Calculated properties

formula	symmetry	case	observed	theory	remark	result
Ta6HfC7	Immm	-	-	r²SCAN+rVV10	-	formation energy -0.82 eV per atom
CdTe	P6₃/mmc, #194	-	CdTe (cubic, F-43m): Debye temperature 160 K; CdTe (zincblende, F-43m): transverse speed of sound 1.7 km/s (300 K)	LDA	-	transverse speed of sound in a polycrystal 1.429 km/s; elastic Debye temperature 160.9 K
In₂GaAlSb₄	Pmm2, #25	-	-	PBEsol	-	volume 31.4 Å³ per atom
KSb₂	C2/m, #12	-	-	r2SCAN	-	density 4.189 g/cm³; mean distance to the nearest neighbour 3.100 Å; lattice constant a 9.595 Å; lattice constant b 4.160 Å; lattice constant c 5.673 Å; β of the conventional cell 98.31 °
Cr₄OS₃Cl₄	Pmm2, #25	-	-	LDA	-	volume 17.8 Å³ per atom
4H-SiC	P63mc	started as P63mc (form 2)	-	non-SCC DFTB (tight binding)	-	energy relative to the P63mc (form 1) structure 2.67 meV/atom
AgH₄SbO₄	P2/m, #10	on the lattice of AgH4AsO4	-	LDA	-	hole mass (harmonic mean over directions) 1.361 m_e
Hf₂TiN₃	P-3m1, #164	-	-	PBE	-	density 11.18 g/cm³; mean distance to the nearest neighbour 2.216 Å; lattice constant a 3.163 Å; lattice constant c 7.661 Å; mean distance from the Ti site to its 6 nearest neighbours 2.191 Å
Pb2ZrGeO6	Pmm2	-	-	MACE-MPA-0+D3(BJ) (machine-learned potential)	-	volume 14.1 Å³ per atom
Be₅Sc	P6/mmm, #191	-1% biaxial strain in the (0001) plane	-	LDA	-	volume 9.8 Å³ per atom
OsPBi	Pmn21	-	-	BLYP	-	calculated band gap 0.00 eV
Ta₂O₅	Cmmm, #65	-	-	PBEsol	-	hole mass (harmonic mean over directions) 2.160 m_e
LiInSe₂	Pna2₁, #33	-	-	PBE+rVV10L	-	volume 26.6 Å³ per atom
SnSb₂Se₂Te₂	R3m, #160	+1% uniaxial strain along [1-100]	-	rev-vdW-DF2	-	energy relative to the unstrained cell 0.459 meV/atom; uniaxial stress, positive in tension 0.497 GPa
Sn₃S₂Se	P-3m1, #164	-	-	PBEsol	without LO-TO splitting	highest zone-center phonon frequency 224 cm⁻¹
Ta4ZrCN4	R3m	at 7.5 GPa	-	SevenNet-l3i5 (machine-learned potential)	-	volume 10.9 Å³ per atom
BaPt₂Se₃	P4₁2₁2, #92	-	-	PBE	doubtful	hole mass (harmonic mean over directions) 2.346 m_e
Na2O	Pn-3m	-	-	PBEsol	-	elastic constant C11 27.71 GPa; elastic constant C12 32.20 GPa; elastic constant C44 14.31 GPa
ZrGeSi₄N₈	F-43m, #216	-	-	PBEsol	-	volume 9.4 Å³ per atom
MgAg₂SiS₄	Aem2, #39	-	-	optB88-vdW	-	mean electron effective mass 0.22 electron masses
Ru₃Co	Pmm2, #25	on the lattice of Ru3Ir	-	PBEsol	-	net magnetic moment 0.16 μB per atom
CsLiNiF6	F-43m	-	-	PBEsol	-	hole mass (harmonic mean over directions) 3.500 m_e
TiCl₃	-	two-dimensional structure	-	HSE06	doubtful: this k-mesh is coarse for a metal	electron affinity 4.36 eV
inverse perovskite Ca₃SnO	-	-	volume 22.59 Å³/atom (diffraction)	MS2	-	volume 22.5 Å³ per atom
GdNi3B	Pm-3m	-	-	MACE-MPA-0 (machine-learned potential)	-	bulk modulus 132 GPa
HfPtS₄	P2/m, #10	+1.6% biaxial strain in the (001) plane	-	PBE+D3(BJ)	-	hole mass (harmonic mean over directions) 0.590 m_e; energy relative to the unstrained cell 3.395 meV/atom; mean in-plane stress, positive in tension 1.676 GPa
Hf₃WGe₃Si₅	P2, #3	on the lattice of Ti3WGe3Si5	-	PBEsol	-	density of states within about 0.4 eV of the Fermi level 0.241 states/eV per atom
Ga₈Se₇S	P3m1, #156	-2.4% biaxial strain in the (0001) plane	-	PBE+D3	-	hole mass (harmonic mean over directions) 0.301 m_e
Mg6LuHf	P-6m2	-	-	r²SCAN+rVV10	-	density of states within about 0.2 eV of the Fermi level 0.561 states/eV per atom
Sr2RuNbO6	P4/mmm	-	-	PBE	-	volume 13.0 Å³ per atom
CoGe	P6₃/mmc, #194	-	-	PBEsol	-	density of states within about 0.2 eV of the Fermi level 0.929 states/eV per atom; energy relative to the C2/m structure 524.3 meV/atom
Mg₃Cd₃Zn₂O₈	Pmm2, #25	+3% biaxial strain in the (001) plane	-	PBE	-	volume 11.8 Å³ per atom